First-principles data

| compound | space group | system | experimental value | functional | result |
|---|---|---|---|---|---|
| CrIr3 | Pm-3m, cubic | (311) surface, film thickness 4.6 Å | - | GGA-PBEsol | density of states within about 0.2 eV of the Fermi level 1.143 states/eV per atom; spin polarisation near the Fermi level 11.12 %; largest spin moment on one atom 1.438 μB |
| Zr2S3 | R-3, rhombohedral | (11-20) surface, film thickness 9.2 Å | - | r²SCAN+SOC | work function 4.6 eV |
| CsAuTe2Se | C2/c, monoclinic | neutral vacant cesium site, 40 atoms per supercell | - | HSE | calculated widest gap near the Fermi level 1.134 eV; calculated gap between filled and empty levels 0.000 eV |
| ZrIrSn | Pnma, orthorhombic | - | ZrIrSn (P-62m): volume 18.88 Å³/atom (diffraction) | GGA-PBEsol | volume 19 Å³ per atom |